First-principles data

Formula; Space group; Case; Theory; Remark; Result; measured
ScFeS3; Pm-3m; -; AM05; -; "density of states within about 0.2 eV of the Fermi energy 0.916 states/eV per atom; near-EF spin polarization -67.75 %; largest atomic spin magnetic moment 2.057 Bohr magnetons"; -
ZrCrN2; P-3m1; -; DFT-r2SCAN; not the ground state; ΔHf -1.09 eV/atom; -
Sn2GeTe3; P-3m1; -2% isotropic strain within the (11-20) plane; optB88-vdW; -; calculated energy band gap 0.00 eV; -
zincblende aluminium arsenide; -; +2% isotropic strain within the (111) plane; GFN1-xTB (tight binding); -; V/N 22.3 Å3/atom; unstrained AlAs (F-43m): volume = 22.67 Å³/atom (diffraction)
WS2; -; sheet, +3% biaxial strain in its plane; DFT-PBEsol; -; ionization energy 5.63 eV; -
BiMn2VO7; Cm; (001)-plane biaxial strain: +2%, cell clamped out of plane; LAK; doubtful; hole conductivity effective mass (directional harmonic mean) 2.466 m_e; -
WMoO4; Cmmm; uniaxial strain ε = -0.75% along [010]; DFT-PBE; -; "cell parameter a 7.009 Å; b lattice parameter 6.991 Å; length of lattice vector c 2.727 Å; crystallographic density Dx 8.546 g/cm^3; nearest-neighbor distance averaged over all atoms 1.973 Å; minimum first-shell coordination distance d_min of W 1.959 Å"; -
SbAlP2; Cm; -; DFT-PBEsol; -; "crystallographic density Dx 3.642 g/cm^3; nearest-neighbor distance averaged over all atoms 2.420 Å; cell parameter a 14.55 Å; b lattice parameter 3.855 Å; length of lattice vector c 8.301 Å; β (conventional cell) 124.4 °"; -
CoZnO2; R-3m; R-3m starting geometry; rigid-ion Morse (force field); -; V/N 9.3 Å3/atom; -
zincblende cadmium(II) telluride; -; -; CHGNet 0.3.0 (machine-learned potential); -; V/N 36.5 Å3/atom; volume = 34.01 Å³/atom (diffraction)
LiTi8O13; R-3; at 8 GPa; CHGNet 0.3.0 (machine-learned potential); -; V/N 10.4 Å3/atom; -
macedonite (lead(II) titanate); -; -; DFT-PBEsol; without LO-TO splitting; highest optical phonon frequency at Γ 653 cm^-1; highest zone-centre phonon = 626.8 cm⁻¹ (tetragonal perovskite, ceramic, 300 K, unpolarised Raman)
Sr2RuSnO6; C2/m; -; DFT-PBE; -; "density of states within about 0.2 eV of the Fermi energy 0.501 states/eV per atom; near-EF spin polarization -99.88 %; largest atomic spin magnetic moment 1.396 Bohr magnetons"; -
SnGeO4; Pnc2; -; DFT-r2SCAN; -; "cell parameter a 5.007 Å; b lattice parameter 4.558 Å; length of lattice vector c 5.541 Å; crystallographic density Dx 6.705 g/cm^3; nearest-neighbor distance averaged over all atoms 1.894 Å"; -
BiSbN2F2; -; freestanding sheet; DFT-PBEsol; -; ionization energy 6.35 eV; -
lead monoselenide (PbSe); -; freestanding sheet, +2.4% in-plane biaxial strain; DFT-PBEsol; -; "E_strained − E_unstrained 12.87 meV atom⁻¹; average in-plane stress (tensile positive) 1.731 N/m"; -